Computed values

Calculations on La2Fe2MnRhSi4 (space group C222) with PET-OMat-S (machine-learned potential) yield an atomic volume of 16.8 Å3/atom.

With WC, we obtain for Rb3LuCl6 (space group R-3, #148) an atomic volume of 33.7 Å3/atom.

With AM05, we obtain for CdSiF6 (space group R-3) an atomic volume of 12.0 Å3/atom.

With PET-MAD-S 1.6 (machine-learned potential), we obtain for SrSiF6 (space group R-3) an atomic volume of 13.7 Å3/atom.

With r2SCAN+SOC, we obtain for Ga4N3P (space group P3m1, #156) an atomic volume of 13.3 Å3/atom.

Calculations on Sn2Si7C (space group R3m) (-0.75% biaxial strain in the (0001) plane) with r2SCAN yield an atomic volume of 20.4 Å3/atom.

Calculations on Ag2InGaTe4 (space group I-42m, #121) with WC yield an atomic volume of 31.3 Å3/atom.

Calculations on InGaSSe (space group C2/m) with r2SCAN+rVV10 yield an atomic volume of 24.4 Å3/atom.

With PBEsol, we obtain for GeS2 (space group I-42d) (at 2 GPa) an atomic volume of 21.3 Å3/atom. Experimentally, GeS2 (I-42d) at ambient pressure has a volume of 22.88 Å³/atom (diffraction).

With PBEsol, we obtain for Ba2NiAuAs2 (space group P-6m2, #187) an atomic volume of 25.1 Å3/atom.

Calculations on SnCd3SSe3 (space group R3m, #160) with PBEsol yield an atomic volume of 22.5 Å3/atom.

Calculations on Al3B2NAs4 (space group R3m) with r2SCAN yield an atomic volume of 16.5 Å3/atom.

With rVV10, we obtain for CuSiO3 (copper(II) metasilicate) (space group Pmma, #51) (+1% equibiaxial strain in (001)) (remark: not the ground state) an atomic volume of 11.9 Å3/atom. When unstrained CuSiO3 (R-3) is measured, the volume is 15.50 Å³/atom (diffraction).

Calculations on In4BiSb3 (space group P-43m) with PBEsol yield an atomic volume of 35.5 Å3/atom.

Calculations on AlB2N3 (space group Imm2, #44) ([010] axis strained uniaxially by -0.5%) with optPBE-vdW yield an atomic volume of 7.4 Å3/atom.

Calculations on La2Ge2Se (space group R-3m, #166) (under 6 GPa) with PBEsol yield an atomic volume of 23.2 Å3/atom.